First-principles data

MgSnO2 (space group P4mm, no. 99) (at 2 GPa) was studied in r²SCAN+D3(BJ), where its volume per atom equals 16.0 Å³ per atom.
CoPt (space group Pm-3m, no. 221) was studied in MACE-MPA-0 (machine-learned potential) (remark: without LO-TO splitting), where its top zone-centre optical mode equals 173 cm-1.
ordered In0.5Ga0.5S0.25Se0.75 (space group P3m1, no. 156) was studied in PBE+D3(BJ), where its electron effective mass m* equals 0.10 mₑ.
Within DFT (PBEsol), Cu2PbSnTe4 (space group I-4) is found to have a volume per atom of 31.9 Å³ per atom.
Within r2SCAN meta-GGA, MoNbCN (space group Pm, no. 6) is found to have a mean density of states in a window of roughly ±0.2 eV centred on EF of 0.471 states/eV per atom.
CoCuIn3 (space group P3m1, no. 156) was studied in PET-OMat-S (machine-learned potential), where its elastic stiffness constant C44 equals 40.07 GPa, its VRH Poisson's ratio equals 0.299, its polycrystalline P-wave velocity equals 4.016 km s⁻¹, its speed of sound (shear waves, polycrystal) equals 2.150 km s⁻¹ and its Debye temperature from elastic constants equals 269.4 K.
Within DFT (PBEsol), TiIrSi2 (space group P21/m) (+2.25% uniaxial strain along [001]) is found to have a volume per atom of 14.0 Å³ per atom.
In the lab, Co0.5Ni0.5 (alloy, Fm-3m) shows a saturation moment per atom of 1.14 μB. Within r²SCAN+rVV10, CoNi (space group R-3m, no. 166) is found to have a net magnetization of 1.26 μB per atom.
Within HSE06 hybrid DFT, defect chalcopyrite CdAl2Te4 (space group I-4) is found to have a calculated band gap Eg of 2.40 eV.
C14 HfFe2 (space group P63/mmc) (on the lattice of TiFe2) was studied in DFT (PBE), where its mean nearest-neighbour distance equals 2.513 Å and its average Hf-site bond length (16 nearest neighbors) equals 2.830 Å.
Within HSE06 hybrid DFT, ordered Hf0.25Zr0.75O2 (space group P-4m2, no. 115) (-1.6% biaxial strain in the (001) plane) is found to have a calculated band gap Eg of 5.92 eV.
Sc3AlN4 (space group P4/mmm) (+2.4% uniaxial strain along [110]) was studied in DFT (PBEsol) (remark: without LO-TO splitting), where its top zone-centre optical mode equals 750 cm-1.
Ba2SrTi3O9 (space group P4/mmm, no. 123) was studied in DFT (PBE), where its ΔEf equals -3.11 eV per atom.
Within MACE-MPA-0+D3(BJ) (machine-learned potential), WMoS4 (space group P-6m2) (+1.5% biaxial strain in the (0001) plane) is found to have a volume per atom of 18.3 Å³ per atom.
PbSrTi2O6 (space group P4/mmm) (at 20 GPa) was studied in revTPSS (remark: doubtful), where its electron effective mass m* equals 0.57 mₑ.
Within r2SCAN meta-GGA, Hf4CdAlC2 (space group P-6m2, no. 187) (remark: doubtful: it includes the strain energy of another functional's geometry) is found to have a ΔEf of -0.75 eV per atom.
GeSi5N8 (space group I-4) (at 12 GPa) was studied in PBE0@PBE, where its calculated band gap Eg equals 6.12 eV.
Experiment gives GaAs (F-43m) a volume of 22.59 Å³/atom (diffraction). zinc-blende GaAs was studied in rSCAN, where its volume per atom equals 22.9 Å³ per atom.
In experiments on BaAl2Si2O8 (phase not stated), the formation enthalpy is -4222.1 kJ/mol (298 K). Within DFT (PBEsol), alpha-hexacelsian (BaAl2Si2O8) is found to have a ΔEf of -3.07 eV per atom.
Hf8C5 (space group R-3m) was studied in DFT (PBE), where its volume per atom equals 15.3 Å³ per atom.
Within HSE06@PBE, ordered MgS0.25Te0.75 (space group P-4m2, no. 115) is found to have a calculated min. direct gap of 2.837 eV.
Ta3W4Ag (space group Pm, no. 6) (+1% uniaxial strain along [010]) was studied in DFT (PBE), where its maximum distance from W to its first-shell neighbors equals 3.343 Å and its ⟨ε⊥⟩ equals -0.318 %.
BaTi2O5 (space group C2) (-3.6% biaxial strain in the (100) plane, other dimensions held) was studied in DFT (PBEsol), where its electron effective mass m* equals 0.84 mₑ.
TlO4Cl (space group F-43m) (+0.75% biaxial strain in the (110) plane) was studied in HSE06@PBE, where its calculated min. direct gap equals 6.207 eV.
Within PET-MAD-S 1.6 (machine-learned potential), ordered HfTa0.5Nb0.5C2 (space group Cmmm, no. 65) is found to have a volume per atom of 11.7 Å³ per atom.
Within optB88-vdW, In2AlAs2Sb (space group Imm2, no. 44) (+2.4% biaxial strain in the (010) plane, other dimensions held) is found to have a calculated band gap Eg of 0.00 eV.
Within DFT (PBEsol), Ba3RuMn2O9 (space group R3m) is found to have a volume per atom of 12.9 Å³ per atom.
ordered Sc0.25In0.5Ga0.25N (space group P3m1, no. 156) (-2.4% biaxial strain in the (0001) plane) was studied in CHGNet 0.3.0 (machine-learned potential), where its volume per atom equals 14.3 Å³ per atom.
MgSnZn2O4 (space group P-42m, no. 111) (-0.8% uniaxial strain along [001]) was studied in DFT (PBE) (remark: doubtful), where its harmonic mean of the directional hole effective masses equals 1.694 mₑ.
CoNiGe2 (space group Pmc2_1, no. 26) (+2.25% shear strain between [100] and [010]) was studied in DFT (PBE), where its mean density of states in a window of roughly ±0.2 eV centred on EF equals 0.364 states/eV per atom, its total energy per atom referenced to zero strain equals 1.745 meV/atom and its shear stress σs equals 1.830 GPa.
Cu2InGaO4 (space group P-6m2) (+0.75% uniaxial strain along [0001]) was studied in SevenNet-l3i5+D3(BJ) (machine-learned potential), where its total energy per atom referenced to zero strain equals 0.707 meV/atom and its uniaxial stress (tension positive) equals 2.435 GPa.
Within DFT (PBE), pyrochlore Y2Hf2O7 (space group Fd-3m, no. 227) (remark: doubtful: the differences between the cells may be largely numerical noise or rounding) is found to have a harmonic mean of the directional hole effective masses of 0.774 mₑ.